DFT results

Formula, Symmetry, Case, Theory, Remark, Result, expt.
intermetallic Pt2Al3, P-3m1, -, r2SCAN meta-GGA, -, cell parameter a 4.210 Å; unit-cell parameter c 5.186 Å; density 9.827 g/cc; mean distance to the closest neighbouring atom 2.511 Å; minimum distance from Pt to its nearest neighbors 2.493 Å; distance from Pt to its farthest first-shell neighbor 2.981 Å, "a = 4.207, c = 5.173 Å (Ni2Al3 type, powder XRD with LaB6 standard); Pt2Al3 (phase not stated): density = 9.862 g/cm³ (phase stable below 1794 K, X-ray)"
CrBiO3, Pm-3m, on the lattice of TiBiO3, HSE06 hybrid DFT, doubtful, calculated bandgap 1.25 eV, unstrained CrBiO3 (C2/c): band gap = 2.7 eV (approximate value)
intermetallic Ba2LiAuIn4, Amm2, -, DFT (PBEsol), -, formation energy per atom -0.46 eV per atom, -
In4GeBi2Te, I-42m, -, HSE06 hybrid DFT, -, calculated bandgap 0.00 eV, -